{"compound": "Au8In2PbSb4Sn", "space_group": "Cmmm", "method": "r²SCAN+SOC", "mean atomic volume [Å3/atom]": 23.2}
{"compound": "Mn2SeTe", "space_group": "Pmmn", "system": "(001) in-plane biaxial strain of +2%", "method": "DFT-HSE06", "remark": "not the ground state", "magnetic moment [μ_B/atom]": 2.50}
{"compound": "C4H10F4GeS2", "space_group": "P21/c", "system": "at 6 GPa", "method": "r²SCAN+rVV10", "remark": "doubtful", "hole eff. mass (directional harmonic avg.) [mₑ]": 7.129}
{"compound": "BLuPRu2", "space_group": "Cmcm", "method": "MACE-MPA-0 (machine-learned potential)", "incompressibility [GPa]": 184}
{"compound": "CdTi2Mo", "space_group": "P4/mmm", "method": "PET-MAD-S 1.6 (machine-learned potential)", "ΔH_f [eV/atom]": -0.13}
{"compound": "SnNS3", "space_group": "R-3", "method": "rev-vdW-DF2", "near-Fermi-level density of states (DOS, window half-width ≈ 0.2 eV) [states/eV per atom]": 0.250}
{"compound": "AgCu6Pt", "space_group": "P4/mmm", "method": "SevenNet-0 (machine-learned potential)", "mean atomic volume [Å3/atom]": 13.1}
{"compound": "BeHg3Te5Zn", "space_group": "Pm", "system": "(001) in-plane biaxial strain of -3%", "method": "DFT-r2SCAN", "strain energy E_s [meV/atom]": 14.56, "average in-plane stress (σ_xx + σ_yy)/2 (tensile > 0) [GPa]": -2.500}
{"compound": "Heusler AlPt2Sc", "method": "GW (G0W0 from PBEsol)", "near-Fermi-level density of states (DOS, window half-width ≈ 0.2 eV) [states/eV per atom]": 0.396, "Fermi velocity averaged over the Fermi surface [10⁵ m/s]": 8.176}
{"compound": "AlBa2Ni", "space_group": "R3m", "method": "HISS", "mean atomic volume [Å3/atom]": 37.6}
{"compound": "In2S5Zn2", "space_group": "R3m", "system": "(11-20) in-plane biaxial strain of -2.25%", "method": "SevenNet-l3i5+D3(BJ) (machine-learned potential)", "mean atomic volume [Å3/atom]": 21.6, "expt.": "unstrained In2S5Zn2 (R3m): volume = 22.00 Å³/atom (diffraction)"}
{"compound": "Al6As3GaSb4", "space_group": "R3m", "system": "(0001) in-plane biaxial strain of -1.5%", "method": "DFT-HSE06", "lattice parameter a [Å]": 4.149, "c-axis length [Å]": 73.01, "volumetric mass density [g cm⁻³]": 4.318, "mean nearest-neighbour distance [Å]": 2.529, "shortest As–neighbor distance in the first coordination shell [Å]": 2.466, "longest As bond length in the first coordination shell [Å]": 2.515}
{"compound": "BaGa2O6Sn", "space_group": "P4/mmm", "method": "DFT-r2SCAN", "volumetric mass density [g cm⁻³]": 7.025, "mean nearest-neighbour distance [Å]": 2.068, "lattice parameter a [Å]": 3.902, "c-axis length [Å]": 7.630, "⟨d_NN⟩ (Ga site, 6-fold coordination) [Å]": 1.946}
{"compound": "C2CuN3", "space_group": "Cmcm", "system": "+1% [001] uniaxial strain", "method": "HSE06+D3", "computed bandgap energy [eV]": 3.89}
{"compound": "Ag2In2MgSr", "space_group": "P-3m1", "system": "under biaxial strain of +1% in the (0001) plane, other dimensions fixed", "method": "DFT-HSE06", "computed bandgap energy [eV]": 0.00}
{"compound": "FeO6RuSr", "space_group": "P-31c", "system": "(0001) in-plane biaxial strain of -3%", "method": "DFT-PBEsol", "remark": "doubtful", "maximum local spin moment [Bohr magnetons]": 1.730, "average in-plane stress (σ_xx + σ_yy)/2 (tensile > 0) [GPa]": -7.789}